Calculated properties

Li₃Au (space group Fm3̄m, No. 225)
functional: MACE-MPA-0 (machine-learned potential)
average volume per atom: 15.6 Å³ per atom
experimental value: volume = 15.64 Å³/atom (diffraction)